Simulation summary

* hexagonal LiMgTa₂O₄F in P6̄c2, pH: 7: a Pourbaix diagram (r2SCAN, with tabulated energies of ions and oxides) Pourbaix decomposition energy at pH 7 and 0 V 0.48 eV/atom, atomic fraction lost to dissolution or gas evolution at pH 7 and 0 V (excluding O and H) 60 %, volume of oxygen-bearing solid decomposition products relative to the original volume at 0 V and pH 7 0.9
* Nd3ON2 in Immm, pH: 7: a Pourbaix diagram (r2SCAN, with tabulated energies of ions and oxides) Pourbaix decomposition energy at pH 7 and 0 V 1.69 eV/atom, atomic fraction lost to dissolution or gas evolution at pH 7 and 0 V (excluding O and H) 100 %, volume of oxygen-bearing solid decomposition products relative to the original volume at 0 V and pH 7 0.0